tetragonal CoBa3N2O (#123); LDA; electronic density of states near the Fermi level (within about 0.2 eV): 0.609 states/eV per atom; spin polarisation near the Fermi level: 16.99 %; largest local spin magnetic moment μ_spin: 0.978 μ_B
orthorhombic NiHfTi (#69); optPBE-vdW; electronic density of states near the Fermi level (within about 0.2 eV): 1.180 states/eV per atom
cubic In4AsP3 (#221), ε_[110] = +1%, uniaxial; HSE06 (remark: doubtful: the k-mesh, or the interpolation on it, may be too coarse); electronic density of states near the Fermi level (within about 0.2 eV): 0.354 states/eV per atom
rock salt zirconium nitride, (110) in-plane biaxial strain of +0.8%; PBEsol; electronic density of states near the Fermi level (within about 0.2 eV): 0.328 states/eV per atom; mean Fermi velocity ⟨v_F⟩: 10.21 10⁵ m/s; direction-averaged ω_p: 8.806 eV; product of resistivity and electron mean free path, averaged over directions: 6.706 10⁻¹⁶ Ω m²; strain energy: 2.250 meV atom⁻¹; average of the two in-plane principal stresses (tension taken as positive): 3.881 GPa; vs experimental value: ZrN (Fm-3m): plasma energy = 7.66 eV (film, 295 K, Drude-Lorentz fit to published optical spectra)
rhombohedral GaCo3Sc2 (#166), ε_[1-100] = -1%, uniaxial; r2SCAN; electronic density of states near the Fermi level (within about 0.2 eV): 1.162 states/eV per atom; strain energy: 0.841 meV atom⁻¹; uniaxial stress (tension positive): -1.886 GPa
hexagonal Rh (rhodium metal) (#194), (0001) in-plane biaxial strain of -1%; r2SCAN+SOC; electronic density of states near the Fermi level (within about 0.2 eV): 1.395 states/eV per atom; mean Fermi velocity ⟨v_F⟩: 4.324 10⁵ m/s; strain energy: 4.982 meV atom⁻¹; average of the two in-plane principal stresses (tension taken as positive): -6.119 GPa
cubic RhVSb (#216), at p = 2.5 GPa; LDA; electronic density of states near the Fermi level (within about 0.2 eV): 0.903 states/eV per atom; mean Fermi velocity ⟨v_F⟩: 1.767 10⁵ m/s; spin polarisation near the Fermi level: 93.67 %; largest local spin magnetic moment μ_spin: 1.031 μ_B
tetragonal RhCuHf2 (#123); r2SCAN; electronic density of states near the Fermi level (within about 0.2 eV): 0.906 states/eV per atom; mean Fermi velocity ⟨v_F⟩: 3.742 10⁵ m/s
tetragonal Mg2CaBa3 (#123); HISS+SOC; electronic density of states near the Fermi level (within about 0.2 eV): 0.957 states/eV per atom
tetragonal AlNi2Mg (#123); LDA; electronic density of states near the Fermi level (within about 0.2 eV): 0.531 states/eV per atom; mean Fermi velocity ⟨v_F⟩: 4.894 10⁵ m/s
Ba2CaNbO6 (C2/m); HSE06; electronic density of states near the Fermi level (within about 0.2 eV): 0.718 states/eV per atom
orthorhombic VTi2WC4 (#25), cell parameters taken from WMo2VC4; HSE06; electronic density of states near the Fermi level (within about 0.2 eV): 0.534 states/eV per atom